Computed values

compound; symmetry; system; functional; remark; result; measured
monoclinic Ge5Si7; Cm; -; RPBE; doubtful: it includes the strain energy of another functional's geometry; ΔE_f 0.1 eV atom⁻¹; -
T2-MgAl2C2; P-3m1; +2.4% biaxial strain parallel to (0001), zero out-of-plane strain; MACE-MPA-0+D3(BJ) (machine-learned potential); -; "ΔE vs. the undeformed cell 17.33 meV per atom; direction-averaged in-plane stress σ_ip (positive for tension) 9.638 GPa"; -
InGaCuO4; R3m; +1.5% uniaxial strain along [11-20]; GGA-PBE; -; calculated energy band gap 0.0 eV; -
tetragonal ordered EuS0.5Te0.5; P4/mmm; -; GGA-PBEsol; -; atomic volume 28 Å3/atom; -
orthorhombic ordered Zr0.25Ti0.75O2; C222; uniaxial [001] strain of +3%, laterally clamped; DFT-LDA; -; electron effective mass m* 0.62 mₑ; -
monoclinic P4S5 (tetraphosphorus pentasulfide); P21/m; [100], [010] shear strain component = +1.8%; r2SCAN+D3(BJ); doubtful; electron effective mass m* 0.86 mₑ; -
cubic HgSO4 (mercuric sulfate); F-43m; -; MACE-MPA-0+D3(BJ) (machine-learned potential); without LO-TO splitting; top zone-centre optical mode 1054 1/cm; -
monoclinic ordered Ge0.25Si0.75O2; P2/m; (001) biaxial strain, ε = -1%; GGA-PBEsol; -; electron effective mass m* 0.46 mₑ; -
monoclinic Na3HF2; C2/m; under uniaxial strain of -0.8% in the [100] direction; PET-OMAD-S (machine-learned potential); -; atomic volume 13 Å3/atom; -
alpha-quartz silica; P3221; under uniaxial strain of +1% in the [0001] direction; GGA-PBEsol; -; static relative permittivity 5; unstrained SiO2 (α-quartz, P3121): static permittivity 4.4
bcc Fe; Im-3m; -; GGA-PBEsol; -; Debye temperature from elastic constants 521.4 K; Debye temperature 470 K (compiled low-temperature limit)
Cu4GeP10; R3m; -; MACE-MPA-0 (machine-learned potential); -; "elastic stiffness constant C44 28.74 GPa; isotropic Poisson ratio (VRH) 0.259; longitudinal sound speed in the polycrystalline material 4.965 km s⁻¹; transverse sound velocity v_t of the polycrystalline aggregate 2.830 km s⁻¹; Debye temperature from elastic constants 362.0 K"; -
tetragonal Pb3SSe2; I4/mmm; -; GGA-PBEsol; -; calculated energy band gap 0.1 eV; -
hexagonal K5NaSe3; P-62m; -; PET-MAD-S 1.6 (machine-learned potential); without LO-TO splitting; top zone-centre optical mode 242 1/cm; -
orthorhombic ordered Mg0.75Zn0.25Te; Cmmm; under uniaxial strain of +3% in the [001] direction; GGA-PBEsol; -; atomic volume 26 Å3/atom; -
monoclinic Ge6SSe3Te2; C2/m; -; GGA-PBEsol; -; bulk modulus B_0 60 GPa; -
rhombohedral CdZnSn2O6; R3; -; GGA-PBEsol; -; harmonic average of the effective mass of holes over crystal directions 2.459 mₑ; -
hexagonal Ba2PtAuAs2; P-6m2; (11-20) biaxial strain, ε = +1.5%; PET-MAD-S 1.6 (machine-learned potential); -; "ΔE vs. the undeformed cell 3.494 meV per atom; direction-averaged in-plane stress σ_ip (positive for tension) 1.345 GPa"; -
rhombohedral Si3C; R3m; -; MACE-MPA-0 (machine-learned potential); -; ΔE_f 0.2 eV atom⁻¹; -
HgY; Pm-3m; -; DFT-LDA; -; atomic volume 24 Å3/atom; volume 24.96 Å³/atom (diffraction)
orthorhombic Nb2TiVO8; Cmm2; -; r²SCAN; -; magnetic moment 0.2 μB/atom; -
Ga3PAs2; Cc; +0.75% biaxial strain in the (010) plane; GGA-PBEsol; -; calculated energy band gap 0.7 eV; -
cubic Ti3InN4; Pm-3m; -; GGA-PBEsol; -; "a-axis lattice constant 4.333 angstrom; density ρ 6.417 g/cm³; mean NN distance 2.167 angstrom"; -
monoclinic Ti3Cr2N5; C2/m; -; MACE-MPA-0 (machine-learned potential); -; bulk modulus B_0 236 GPa; -